{"compound": "InAl2P2As", "space_group": "I-4m2, No. 119", "method": "GGA-PBEsol", "elastic modulus C13 [GPa]": 57.78, "elastic modulus C33 [GPa]": 108.1, "elastic modulus C44 [GPa]": 50.68, "ν_VRH": 0.280, "HV (empirical estimate) [GPa]": 5.852, "longitudinal sound speed in the polycrystalline material [km/s]": 5.848}
{"compound": "Ga2AlP2N", "space_group": "I-4m2, No. 119", "method": "GGA-PBEsol", "remark": "doubtful", "mean clamped-ion dielectric constant": 10.59, "average lattice thermal conductivity at room temperature [W/mK]": 22.79, "in-plane (⊥ c) lattice thermal conductivity at room temperature [W/mK]": 25.17, "mean κ_lat of the monoisotopic crystal at room temperature [W/mK]": 23.24, "orientationally averaged refractive index in the long-wavelength limit": 3.254}
{"compound": "ordered Zr0.75Hf0.25", "space_group": "Pm-3m, No. 221", "method": "r²SCAN", "V/N [A^3/atom]": 23.1}
{"compound": "NaP3", "space_group": "R-3m, No. 166", "method": "GGA-PBEsol", "V/N [A^3/atom]": 30.4}
{"compound": "BeZnS2", "space_group": "P-4m2, No. 115", "method": "r²SCAN", "electron band mass [m0]": 0.41}
{"compound": "Sc2GaN3", "space_group": "I4/mmm", "method": "rev-vdW-DF2", "hole effective mass (harmonic mean over directions) [m0]": 0.347}
{"compound": "3R-copper indium oxide", "experiment": "a = 3.292, c = 17.388 Å (delafossite)", "method": "GGA-PBEsol", "a [Å]": 3.310, "density ρ [g/cm³]": 6.381, "average distance from each atom to its closest neighbor [Å]": 1.915, "In–neighbour distance averaged over the 6 closest atoms [Å]": 2.185}
{"compound": "Ge5Sn", "space_group": "I-4m2, No. 119", "method": "GGA-PBE", "V/N [A^3/atom]": 25.9}
{"compound": "NbWC", "space_group": "P4/nmm, No. 129", "method": "SevenNet-0 (machine-learned potential)", "bulk modulus [GPa]": 273}
{"compound": "gamma′-TaCo3", "method": "GGA-PBE", "mean density of states in a window of roughly ±0.2 eV centred on EF [states/eV per atom]": 0.992, "mean magnitude of the group velocity on the Fermi surface [10⁵ m/s]": 2.448}
{"compound": "galena (lead sulfide)", "space_group": "Fm-3m, No. 225", "experiment": "shear modulus = 33 GPa (cubic, polycrystal, 293 K), Young's modulus = 84 GPa (cubic, 293 K, polycrystal average from single-crystal data), C11 = 127 GPa (rock salt, 300 K), C12 = 29.8 GPa (cubic), C44 = 24.8 GPa (300 K), Poisson's ratio = 0.276 (isotropic average of measured elastic constants)", "method": "GGA-PBE", "Hill-averaged shear modulus GH [GPa]": 30.36, "E_VRH [GPa]": 76.50, "elastic modulus C11 [GPa]": 125.9, "elastic modulus C12 [GPa]": 16.72, "elastic modulus C44 [GPa]": 20.05, "ν_VRH": 0.260}
{"compound": "GaAl2Sb3", "space_group": "I-4m2, No. 119", "method": "GGA-PBEsol", "hole effective mass (harmonic mean over directions) [m0]": 0.121}